When PbVF6 (Fm-3m, No. 225) is calculated with r²SCAN+U, the density is 3.90 g/cm³ and the energy above competing phases is 20 meV/atom.
When FeTcO3 (R3c, No. 161) is calculated with a learned potential, on a structure that the potential relaxed and DFT didn't, the volume by a learned potential, on a structure that it relaxed and DFT didn't is 10.54 Å³ per atom, the formation energy by a learned potential, on a structure that it relaxed and DFT didn't is -1.460 eV per atom and the energy above rivals by a learned potential, on a structure that it relaxed and DFT didn't is 111 meV per atom.
We ran DFT-r2SCAN on ThIr2As2 (P4/nmm, No. 129) and found that its volume is 18.5 Å³ per atom.
When LuB3C3 (Pm-3n, No. 223) is calculated with DFT-r2SCAN, the density is 7.45 g/cm³, the energy above competing phases is 344 meV/atom and the cohesive energy is 6.59 eV/atom.
We ran r²SCAN+rVV10 on Bi (I41/acd, No. 142) and found that its calculated band gap is 0.00 eV. In the lab, Bi (phase not stated) shows a band gap of 0.8 eV (monolayer, planar honeycomb bonded to SiC(0001), topologically nontrivial gap).
When ReNiOs (Ama2) is calculated with DFT-r2SCAN, the net magnetic moment is 0.00 μB per atom.
We ran r²SCAN+U on Li2CoSiO4 (I-4, No. 82) and found that its net magnetic moment is 0.00 μB per atom.
When CsAlTiO4 (Imm2, No. 44) is calculated with DFT-r2SCAN, the density is 3.50 g/cm³ and the cohesive energy is 5.96 eV/atom.
When V2FeB2 (P4/mbm, No. 127) is calculated with DFT-r2SCAN, the largest atomic moment is 2.12 μB, the magnetisation is 0.00 T, the size of the spin polarisation at Fermi level is 0.0 % and the lead of parallel spins over the best other order is -44 meV per magnetic atom.
When Ge2SeI2 (R-3m) is calculated with r²SCAN+rVV10, the density is 5.37 g/cm³, the energy above competing phases is 46 meV/atom and the cohesive energy is 2.98 eV/atom.
When HfZrOs2 (Fm-3m) is calculated with DFT-r2SCAN, the net magnetic moment is 0.00 μB per atom.
When Sr2MnGaO5 (Ima2) is calculated with r²SCAN+rVV10, the volume is 13.2 Å³ per atom. When it is measured, the volume is 13.39 Å³/atom (diffraction).
We ran DFT-r2SCAN on Eu2MgIn (Fm-3m) and found that its volume is 31.0 Å³ per atom.
When IBr (Cmcm, No. 63) is calculated with optB86b-vdW, the formation energy is -0.06 eV per atom. As measured, IBr (Cmc21) has a formation enthalpy of -2.5 kcal/mol, or -0.0542 eV/atom (298 K).
We ran DFT-r2SCAN on GdHgSb2 (C2221, No. 20) and found that its density is 9.10 g/cm³, its energy above competing phases is 56 meV/atom, its cohesive energy is 3.01 eV/atom and its states at Fermi level is 0.31 per eV per atom.
We ran DFT-r2SCAN on Ba2CuWO6 (I4/mmm, No. 139) and found that its bulk modulus is 129 GPa.